Crystal & Symmetry & Case & measured & Theory & Remark & Result \\
\hline
NaCl-type UAs & - & neutral U vacancy (V$_{U}$), 32-atom host supercell & - & PBEsol & - & electronic density of states near the Fermi level (within about 0.4 eV) 2.760 states/eV per atom; DOS spin polarization near E$_F$ 72.51 %; max. atomic spin moment m$_s$ 1.859 Bohr magnetons \\
Fe$_3$N$_2$(001) & #62 & t$_{film}$ = 22.0 Å & - & AM05 & doubtful: it includes the strain energy of another functional's geometry & E$_{surf}$ 2.32 J/m2 \\
Bi2Te3-type In$_2$Te$_3$ & #166 & In-site Na (Na$_{In}$), 1 out of 14 & - & r2SCAN+rVV10 & doubtful: the cells may differ in a second way, such as a distortion that only some of them made, so their differences needn't come from the stated change & substitution energy 0.15 eV \\
VCr & #227 & - & - & SevenNet-0 (machine-learned potential) & - & V/N 12.3 Å³/atom \\
alpha-SnO & - & - & - & r2SCAN+rVV10 & - & electronic density of states near the Fermi level (within about 0.4 eV) 0.043 states/eV per atom \\
Ca2MnN3 & P-1 & (001) surface, 11.5 Å film & - & r2SCAN & - & max. atomic spin moment m$_s$ 0.895 Bohr magnetons \\
TeAsI & #11 & isolated sheet, layer count 4 & - & rVV10 & - & conduction band minimum below the vacuum level 4.64 eV \\
gamma-Ni & - & substitutional Pb (Pb$_{Ni}$), 1 out of 27 & - & PBEsol & doubtful & net spin magnetic moment per cell 14.32 Bohr magnetons \\
Pt2ZnSi2 & C2/m & - & - & LDA & - & electronic density of states near the Fermi level (within about 0.4 eV) 0.268 states/eV per atom \\
Y$_2$CoZn(110) & #123 & t$_{film}$ = 4.8 Å & - & HSEsol & - & magnetic moment per atom 0.18 μB/atom \\
Ba$_6$SSe$_5$ & #12 & Se-site Sb (Sb$_{Se}$) (site 2 of 3), 1 out of 20 & - & HSE06 & - & net spin magnetic moment per cell 1 Bohr magnetons; max. atomic spin moment m$_s$ 0.594 Bohr magnetons \\
MnPt$_2$Ni$_9$ & #164 & - & - & MACE-MPA-0 (machine-learned potential) & without LO-TO splitting & maximum zone-center phonon frequency (no LO-TO splitting) 263 cm⁻¹ \\
ordered W$_{0.5}$Mo$_{0.5}$Se$_{0.125}$S$_{0.125}$Te$_{1.75}$ & #1 & - & - & SCAN+rVV10 & doubtful & hole effective mass m$_h$* harmonically averaged over directions 2.583 m_0 \\
AgAl(100) & #12 & t$_{film}$ = 8.2 Å & - & vdW-DF-C09 & doubtful: it includes the strain energy of another functional's geometry & E$_{surf}$ 1.42 J/m2 \\
ZnGeSbAs & #24 & - & - & r2SCAN & - & K$_0$ 61 GPa \\
Ti$_{12}$Sn$_3$Pb & #44 & - & - & r2SCAN & - & mean Pb–neighbor distance (12 nearest neighbors) 2.967 Å \\
KNaZnSe$_2$(001) & #15 & t$_{film}$ = 8.1 Å & - & r2SCAN & - & conduction band minimum below the vacuum level 2.35 eV \\
CoPdNi2 & P3m1 & (11-20) surface, 7.7 Å film & - & MACE-MPA-0 (machine-learned potential) & - & E$_{surf}$ 1.96 J/m2 \\
HfMoCN & P31m & In substituting for Mo (3-fold site), 1 in 9 & - & vdW-DF-cx & - & electronic density of states near the Fermi level (within about 0.4 eV) 0.332 states/eV per atom \\
ZrSnO4 & C2/c & - & - & HSE06 & - & formation energy per atom -2.57 eV atom⁻¹ \\
Ge2SnTe4 & C2/m & (110) surface, 3.9 Å film & - & r2SCAN+SOC & doubtful & electronic density of states near the Fermi level (within about 0.2 eV) 0.483 states/eV per atom \\
Cd$_2$GeSe$_4$ & #82 & Se-site S (S$_{Se}$), 1 out of 20 & - & SG4 & - & calculated largest energy gap near the Fermi level 1.019 eV; calculated energy gap between occupied and unoccupied states 1.019 eV \\
Rb2LiAlH6 & Fm-3m & - & - & r2SCAN+D4+SOC & doubtful: it includes the strain energy of another functional's geometry & formation energy per atom -0.35 eV atom⁻¹ \\
CsSnSb(11$\bar{2}$0) & #186 & t$_{film}$ = 9.0 Å & - & WC & doubtful: it includes the strain energy of another functional's geometry & E$_{surf}$ 0.42 J/m2 \\
TlHgInCl$_6$ & #149 & neutral interstitial Cl (Cl$_{i}$), 27-atom host supercell & - & HSE06 & doubtful & calculated largest energy gap near the Fermi level 1.976 eV \\
MoSiC$_2$(11$\bar{2}$0) & #160 & t$_{film}$ = 9.3 Å & - & r2SCAN & - & E$_{surf}$ 1.95 J/m2 \\
GaAl4N5 & Cm & neutral N vacancy (site 2 of 5), 50-atom cell & - & r2SCAN & - & net spin magnetic moment per cell 1 Bohr magnetons; max. atomic spin moment m$_s$ 0.074 Bohr magnetons \\
NaSc2BiO6 & R3 & Na_Bi^0, 40 atoms/cell & - & rev-vdW-DF2 & - & net spin magnetic moment per cell 4 Bohr magnetons; max. atomic spin moment m$_s$ 0.622 Bohr magnetons \\
SrCO$_3$ & #44 & C-site Si (Si$_{C}$), 1 out of 8 & - & DD-PBE0 & - & calculated largest energy gap near the Fermi level 7.455 eV; calculated energy gap between occupied and unoccupied states 7.455 eV \\
CoSe & #164 & - & - & HSE06 & - & electronic density of states near the Fermi level (within about 0.4 eV) 0.650 states/eV per atom \\
M'-type YTaO$_4$ & - & Ta-site Mn (Mn$_{Ta}$), 1 out of 4 & undoped YTaO4 (P2/c): band gap 5.1 eV (powder, absorption edge and luminescence excitation) & r2SCAN & doubtful & calculated largest energy gap near the Fermi level 1.222 eV \\
LaPd4Sn6 & I-42m & (001) surface, 10.0 Å film & - & HSE06 & - & work function φ 4.48 eV \\